Calculated properties

PBEsol run on AsBr2Cl4NaRb2 in I4/mmm, tetragonal finished: V/N = 29.3 Å³ per atom
HISS run on Ba4PdPt3Te4 in C2, monoclinic finished: V/N = 29.0 Å³ per atom
r2SCAN+SOC run on InSnF5 in Immm, +1.5% biaxial strain in the (001) plane finished: V/N = 21.1 Å³ per atom
r²SCAN run on Ag2BrF3Pd in Amm2, orthorhombic finished: V/N = 17.9 Å³ per atom
MACE-MPA-0 (machine-learned potential) run on AlAu2InS2Se2 in P1, triclinic finished: V/N = 25.9 Å³ per atom
OFR2 run on BaHN in I4mm finished: V/N = 16.8 Å³ per atom
HSE06+D3(BJ) run on TlGaO2Cl2 in C2/c finished: V/N = 18.1 Å³ per atom
spline MEAM (force field) run on Mo in Im-3m, -1% uniaxial strain along [110] finished: V/N = 15.8 Å³ per atom; vs measured: unstrained Mo (Im-3m): volume = 15.58 Å³/atom (diffraction)
PBEsol run on Ge7Sn3 in Imm2, orthorhombic finished: V/N = 26.3 Å³ per atom
r²SCAN run on Au2S2Se2SiZn in C2, monoclinic (remark: doubtful: this method may have relaxed the cell to another structure than the given one) finished: V/N = 22.8 Å³ per atom
HSE06 run on Rb2VMnF6 in Fm-3m finished: V/N = 15.1 Å³ per atom
PBEsol run on cubic antiperovskite OSnSr3, (001)-plane biaxial strain: -1.2% finished: V/N = 25.9 Å³ per atom